With HSE06, we obtain for Ti$_3$Ag [Pm$\bar{3}$n, No. 223] ((001) biaxial strain, ε = -1%) a computed electronic band gap of 0.00 eV.
With PET-OMat-S (machine-learned potential), we obtain for BeHg$_4$Te$_5$ [I$\bar{4}$, No. 82] a B$_0$ of 36 GPa.
With r2SCAN, we obtain for SrRu$_2$O$_6$ [P$\bar{3}$1m, No. 162] ((0001) biaxial strain, ε = -3%) a strain perpendicular to the (0001) plane of 4.633 %.
With rVV10, we obtain for HfTe$_2$ [P6$_3$mc, No. 186] (at 6 GPa) a DOS within ~0.2 eV of E$_F$ of 0.331 states/eV per atom.
Calculations on Sb4Te4SeS [P2/m] with r2SCAN+D3(BJ) (remark: doubtful: the gap is so narrow that the bands may be inverted) yield an electron band mass of 0.09 mₑ.
With PET-MAD-S 1.6 (machine-learned potential), we obtain for WCu$_4$ [I4/mmm, No. 139] a formation enthalpy of 0.19 eV/atom.
As measured, unstrained Li2O (Fm-3m) has a band gap of 8.0 eV. With HSE06, we obtain for anticotunnite Li$_2$O ((001) biaxial strain, ε = -2.4%) a computed electronic band gap of 7.83 eV.
With PBEsol, we obtain for In2Al4P5As [P3m1] an atomic volume of 22.4 Å3/atom.